First-principles data

Formula  Space group  System  Method  Result  experiment
monoclinic FeNbO4  No. 12  -  HSE06  volume 12.7 Å³/atom  volume = 12.11 Å³/atom (diffraction)
AlCr4Se8  F-43m  -  r2SCAN  largest atomic moment 2.85 μB; magnetisation 0.45 T; size of the spin polarisation at Fermi level 100 %; lead of parallel spins over the best other order 15 meV per magnetic atom  -
orthorhombic AlSiCN  No. 31  -  r2SCAN  calculated band gap 3.48 eV  -
cubic La32N31S  No. 221  -  r2SCAN  formation energy -1.55 eV/atom  -
thortveitite-type Sc2Ge2O7  C2/m  neutral O vacancy, O-rich  HSE06  formation energy 2.99 eV  -
Co17Ni12  I-43m  -  r2SCAN  largest atomic moment 2.04 μB; magnetisation 1.48 T; size of the spin polarisation at Fermi level 71 %; lead of parallel spins over the best other order 33 meV per magnetic atom  -
tetragonal CuGa2AsS2  No. 119  -  HSE06 with spin-orbit coupling where it matters, averaged at 300 K, over all directions  mean hole mass in HSE06 0.65 mₑ  -
orthorhombic KBePO4  No. 33  -  r2SCAN  bulk modulus 62 GPa  -
Zr4Co2N  Fd-3m  -  r2SCAN  bulk modulus 153 GPa  -
tetragonal Zr3Si  No. 86  (211) surface plane  r2SCAN  work function 3.97 eV  -
Heusler Cu2TiIn  No. 225  (110) surface plane  r2SCAN  work function 4.70 eV  -
α-ThSi2-type LaGe2  -  (110) surface plane  r2SCAN  work function 3.50 eV  -
Zn2PN3  Cmc21  -  a fit to the RPA's screening (on r²SCAN's bands)  inverse range of the screening 1.48 Å⁻¹  -
Zr2TiN  Immm  -  r²SCAN, with faces that a learned potential relaxed and DFT didn't  formation energy of a 5 nm particle, from slabs that a learned potential relaxed and DFT didn't -0.735 eV per atom  -
hexagonal Na2Rh12Ge7  No. 174  -  r2SCAN  bulk modulus 166 GPa  -
orthorhombic AgOF  No. 71  -  r²SCAN+rVV10  bulk modulus 52 GPa  -
orthorhombic MgIr3  No. 44  (011) surface plane  r2SCAN  surface energy 2.40 J/m2  -
tetragonal KMgAs  No. 129  (001) surface plane  HSE06, as a correction to r²SCAN+rVV10  ionisation energy by HSE06 2.29 eV; electron affinity by HSE06 0.25 eV  -
trigonal Zr2PI2  No. 164  -  r²SCAN+D4  volume 27.0 Å³/atom  -
hexagonal Ba4Nb2O9  No. 176  -  DD-r²SCANH with spin-orbit coupling  calculated band gap 6.36 eV  -
CoSc8Al7F48  R-3  -  r2SCAN  density 3.03 g/cm³; energy above competing phases 3 meV/atom; cohesive energy 5.59 eV/atom  -
tetragonal Cd5OS4  No. 82  neutral cadmium vacancy  r2SCAN  change of the net moment by a vacancy 0.00 μB  -
rhombohedral Ba24Nb15SbO64  No. 160  -  r2SCAN  net magnetic moment 0.00 μB/atom  -
monoclinic TlAlSiO4  No. 14  -  DD-RSH-CAM with spin-orbit coupling  calculated excess of the least direct gap over the band gap by DD-RSH-CAM 0.04 eV  -